First-principles data

K2TaNbO6 (space group Pm) | GGA-PBEsol | conduction-band effective mass 0.46 m_e
As2Se3, two-dimensional crystal, on the lattice of As2S3 | PBEsol+D3 | ionization energy 4.94 eV
ordered InSb0.25P0.75 (space group P-43m), +2.4% biaxial strain in the (001) plane | LAK | theoretical electronic band gap 0.31 eV
ordered GaP0.4As0.6 (space group R3m) | SevenNet-l3i5 (machine-learned potential) | E_f -0.37 eV atom⁻¹
γ-Ag3SI | GGA-PBE | bulk modulus B_0 41 GPa
beta-InSe (space group P63/mmc) | PBE+D3(BJ) | bulk modulus B_0 26 GPa [expt.: InSe (3-layer polytype, R3m): bulk modulus = 35 GPa (ultrasonic measurement)]
CoP (space group P63/mmc) | GGA-PBEsol | average DOS within approximately ±0.2 eV of the Fermi level 0.536 states/eV per atom | Fermi velocity averaged over the Fermi surface 5.124 10⁵ m/s | energy relative to the Pnma phase 102.3 meV atom⁻¹
PtTe2, sheet | LDA | EA 4.13 eV
thortveitite-type Mg2As2O7, +1% uniaxial strain along [100] | PET-OMat-S (machine-learned potential) | average volume per atom 12.4 A^3/atom [expt.: unstrained Mg2As2O7 (C2/m): volume = 11.77 Å³/atom (diffraction)]
Ga4P2AsSb (space group Cm) | GGA-PBE | theoretical direct band gap 0.331 eV
ordered Ta0.5Nb0.5C (space group P-6m2) | GGA-PBEsol (remark: without LO-TO splitting) | highest Γ-point phonon frequency 695 cm^-1
InBPAs (space group P3m1), +1.6% biaxial strain in the (10-10) plane, other dimensions held | r²SCAN | average DOS within approximately ±0.2 eV of the Fermi level 0.035 states/eV per atom
MoSeTe, two-dimensional crystal, +3% uniaxial strain along a shortest lattice vector | LAK (remark: doubtful) | EA 3.51 eV
SnSSe, sheet | GGA-PBE (remark: doubtful) | ionization energy 5.98 eV
GaSe (space group P-6m2) | PBE+D3 | E_f -0.63 eV atom⁻¹ [expt.: formation enthalpy = -159 kJ/mol, or -0.824 eV/atom (298 K)]
Li2VO2 (space group C2/m) | GGA-PBEsol (remark: doubtful) | maximum site-projected spin moment 2.271 μB
zincblende CdSe, -0.5% uniaxial strain along [110] | rVV10 | E_strained − E_unstrained 0.116 meV atom⁻¹ | axial stress under uniaxial loading (tensile positive) -0.190 GPa
BaMnSb2 (space group I4/mmm) | LDA | maximum site-projected spin moment 3.409 μB [expt.: ordered moment = 3.95 μB (for Mn, at 4 K, by neutron diffraction, on a single crystal)]
Pb2ZrTiO6 (space group Pmm2), +0.5% biaxial strain in the (100) plane | GGA-PBEsol | a-axis lattice constant 3.988 angstrom | unit-cell parameter b 7.974 angstrom | c lattice constant 4.285 angstrom | ρ 7.914 g/cc | average nearest-neighbour interatomic distance 2.033 angstrom | shortest O–neighbor distance in the first coordination shell 1.762 angstrom
GeGa2Te4 (space group I-4m2) | LDA | average volume per atom 26.3 A^3/atom
Nb2SnMoS8, two-dimensional crystal, +3.2% uniaxial strain along a shortest lattice vector | GGA-PBEsol | WF 6.01 eV
δ-TiH2, at 4.5 GPa | rev-vdW-DF2 | average DOS within approximately ±0.2 eV of the Fermi level 0.564 states/eV per atom | Fermi velocity averaged over the Fermi surface 1.948 10⁵ m/s
ScInAl2N4 (space group P4/mmm) | GGA-PBEsol | a-axis lattice constant 3.082 angstrom | c lattice constant 8.711 angstrom | ρ 5.414 g/cc | average nearest-neighbour interatomic distance 2.144 angstrom
NaKTaNbO6 (space group R3) | MACE-MPA-0 (machine-learned potential) | bulk modulus B_0 65 GPa
4H-SiC (space group P63mc), +3.6% biaxial strain in the (0001) plane | GFN1-xTB (tight binding) | average volume per atom 12.0 A^3/atom [expt.: unstrained SiC (R3m): volume = 10.33 Å³/atom (diffraction)]
InAlNSb (space group R3m) | r²SCAN | average DOS within approximately ±0.2 eV of the Fermi level 0.212 states/eV per atom
VFeNi6 (space group Fm-3m) | GGA-PBE (remark: doubtful) | average DOS within approximately ±0.2 eV of the Fermi level 0.684 states/eV per atom | spin polarisation in the vicinity of the Fermi level 10.12 %
CsCu3S2 (space group P-3m1) | MS2 | orientationally averaged effective hole mass (harmonic average) 0.621 m_e
LiSr2LaTi4O12 (space group I4/mmm) | LDA | average volume per atom 11.3 A^3/atom
hexagonal CdTe, -2% biaxial strain in the (11-20) plane | revPBE+SOC | theoretical direct band gap 0.626 eV [expt.: CdTe (P63mc): band gap = 1.47 eV (film, UV-Vis absorption)]
GaSBr, two-dimensional crystal | HSE06 | theoretical electronic band gap 2.42 eV
Ge3Si3N8 (space group C2), +1.6% uniaxial strain along [001] | mBJ | theoretical electronic band gap 4.01 eV